Simulation summary

Task: estimate the RPA@r2SCAN result for MgInF5 [Immm].
Answer: formation energy from the elements -3.08 eV atom⁻¹

Task: estimate the RPA@r2SCAN result for Mg2ZrCu [I4/mmm].
Answer: formation energy from the elements -0.08 eV atom⁻¹

Q: What does r2SCAN meta-GGA give for VMo3S7Se [P3m1] (remark: doubtful: it includes the strain energy of another functional's geometry)?
A: The formation energy from the elements is -0.98 eV atom⁻¹.

Task: estimate the r2SCAN meta-GGA result for In2Ga5As6Sb [R3m].
Answer: formation energy from the elements -0.37 eV atom⁻¹

Q: What does r2SCAN meta-GGA give for Sr2PtHg [R3m]?
A: The formation energy from the elements is -0.59 eV atom⁻¹.

Task: estimate the rev-vdW-DF2 result for V2WS4Te2 [P3m1].
Answer: formation energy from the elements -0.65 eV atom⁻¹

Q: What does SevenNet-l3i5+D3(BJ) (machine-learned potential) give for C10H8N2O2S [P-1]?
A: The formation energy from the elements is -0.10 eV atom⁻¹.

Task: estimate the DFT (PBEsol) result for RbMoBr6 [R-3m].
Answer: formation energy from the elements -0.95 eV atom⁻¹

Task: estimate the DFT (PBEsol) result for CsKCuBrCl6 [P4/nmm].
Answer: formation energy from the elements -1.06 eV atom⁻¹

Task: estimate the r2SCAN+rVV10 result for CsCl-type NiHf (remark: doubtful: it includes the strain energy of another functional's geometry).
Answer: formation energy from the elements -0.41 eV atom⁻¹
Measurements on NiHf (Cmcm) find a formation enthalpy of -96.7 kJ/mol (by direct synthesis calorimetry).

Q: What does r2SCAN meta-GGA give for Ca4As2BrI [R-3m]?
A: The formation energy from the elements is -1.77 eV atom⁻¹.

Task: estimate the PET-MAD-S 1.6 (machine-learned potential) result for ZrPdAl [Imma].
Answer: formation energy from the elements -0.78 eV atom⁻¹

Q: What does r2SCAN meta-GGA give for CuBr2 [C2/m] (remark: doubtful: it includes the strain energy of another functional's geometry)?
A: The formation energy from the elements is -0.52 eV atom⁻¹.
When it is measured, the formation enthalpy is -142 kJ/mol, or -0.491 eV/atom (monoclinic).

Task: estimate the rev-vdW-DF2 result for ordered Pb2Bi2Se2.5Te2.5 [Pm].
Answer: formation energy from the elements -0.37 eV atom⁻¹

Task: estimate the HSE06 hybrid DFT result for RuPtRhAl [F-43m].
Answer: formation energy from the elements -0.32 eV atom⁻¹

Q: What does RPA@r2SCAN give for AgPd2Zn [Fm-3m] (started as Fm-3m)?
A: The formation energy from the elements is -0.34 eV atom⁻¹.

Task: estimate the PET-OMAD-S (machine-learned potential) result for K4AuI2Cl [P-1].
Answer: formation energy from the elements -1.27 eV atom⁻¹

Task: estimate the DFT (PBEsol) result for RuCo3Ni3 [R3m].
Answer: formation energy from the elements 0.10 eV atom⁻¹

Q: What does MACE-MPA-0 (machine-learned potential) give for Ca2Co3Au [R-3m]?
A: The formation energy from the elements is -0.07 eV atom⁻¹.

Q: What does r2SCAN+rVV10 give for RuCoNiSi6 [Imm2] (remark: doubtful: it includes the strain energy of another functional's geometry)?
A: The formation energy from the elements is -0.39 eV atom⁻¹.

Q: What does DFT-LDA give for Ag2Cu3PdSn2 [Pm] (remark: doubtful: it includes the strain energy of another functional's geometry)?
A: The formation energy from the elements is -0.03 eV atom⁻¹.

Task: estimate the r2SCAN meta-GGA result for Pb2Cd3Se3Te2 [R3m].
Answer: formation energy from the elements -0.52 eV atom⁻¹

Task: estimate the PET-OMat-S (machine-learned potential) result for VHfCN [R3m].
Answer: formation energy from the elements -1.04 eV atom⁻¹

Task: estimate the DFT-LDA result for Ti2VRuN4 [P-6m2] (remark: doubtful: it includes the strain energy of another functional's geometry).
Answer: formation energy from the elements -1.22 eV atom⁻¹